According to GW (G0W0 from PBE), low quartz (SiO<sub>2</sub>) has a calculated bandgap of 8.83 eV. In the lab, SiO2 (P3221) shows a band gap of 9.0 eV (quartz, approximate). At the HSEsol level, Na2Si2O5 (P4/mmm) (+1% biaxial strain in the (100) plane) shows a calculated bandgap of 3.09 eV. At the DFT (PBEsol) level, Na<sub>2</sub>Hf<sub>2</sub>O<sub>5</sub> (No. 123) shows a calculated bandgap of 1.87 eV. According to GW (G0W0 from PBE), ordered GeS<sub>0.25</sub>Se<sub>0.75</sub> (No. 6) (+1% uniaxial strain along [001]) has a calculated bandgap of 0.98 eV. Experimentally, GeS0.25Se0.75 (alloy, Pnma) has a band gap of 1.27 eV (nanostructure, diffuse reflectance). At the WC level, Ge3SSeTe (P3m1) shows a calculated bandgap of 0.44 eV. At the RPBE level, ScYN<sub>2</sub> (No. 123) shows a calculated bandgap of 0.17 eV. According to r2SCAN+D3(BJ), LaYAl<sub>2</sub>O<sub>6</sub> (No. 121) has a calculated bandgap of 4.18 eV. At the HSE06 hybrid DFT level, TiO<sub>2</sub>(B) shows a calculated bandgap of 4.30 eV. When it is measured, the band gap is 3.0 eV (TiO2 (B), n-type). At the r2SCAN meta-GGA level, Mg3ZnO4 (Pm-3m) (+2.25% shear strain between [001] and [110]) shows a calculated bandgap of 3.05 eV. At the r2SCAN+rVV10 level, Ti<sub>4</sub>CN<sub>3</sub> (No. 65) (+1% biaxial strain in the (001) plane) shows a calculated bandgap of 0.00 eV. According to rSCAN, BaPbTi2S6 (P4/mmm) has a calculated bandgap of 0.00 eV. At the DFT (PBE) level, Ga<sub>2</sub>AlAs<sub>3</sub> (No. 119) (+3% biaxial strain in the (001) plane) shows a calculated bandgap of 0.22 eV. At the WC level, NiCu (No. 65) (at 6 GPa) shows a calculated bandgap of 0.00 eV. At the PBE0@PBE level, Zr<sub>3</sub>GeO<sub>8</sub> (No. 71) (+2% uniaxial strain along [010], other dimensions held) shows a calculated bandgap of 4.55 eV. According to DFT (PBE), MgZn2Te3 (Imm2) (+3% biaxial strain in the (001) plane, other dimensions held) has a calculated bandgap of 1.21 eV. According to DFT (PBEsol), LuScTa<sub>2</sub>O<sub>8</sub> (No. 3) has a calculated bandgap of 4.06 eV. At the DFT (PBEsol) level, Cu4Mn4PAs3 (Amm2) (-2% biaxial strain in the (001) plane) (remark: not the ground state) shows a calculated bandgap of 0.00 eV. According to DFT (PBE), Ca<sub>2</sub>TaSnO<sub>6</sub> (No. 123) has a calculated bandgap of 0.00 eV. At the HSE06 hybrid DFT level, SnGe<sub>2</sub>Se<sub>3</sub> (No. 164) (remark: doubtful: the step to a band edge, which was taken from another method's bands, may not hold here) shows a calculated bandgap of 0.00 eV. According to revPBE, ordered InSb<sub>0.25</sub>P<sub>0.75</sub> (No. 215) has a calculated bandgap of 0.20 eV. According to DFT (PBEsol), hexagonal GdCu<sub>5</sub> (+2% biaxial strain in the (0001) plane) has a calculated bandgap of 0.00 eV. According to GW (G0W0 from LDA), HfSnS2Se2 (P3m1) has a calculated bandgap of 1.15 eV. According to GW (G0W0 from PBE), AlNbO<sub>4</sub> (No. 115) (at 2 GPa) has a calculated bandgap of 3.50 eV. At the DFT (PBEsol) level, theta-Al2O3 (C2/m) shows a calculated bandgap of 4.54 eV. In experiments on it, the band gap is 7.4 eV (θ).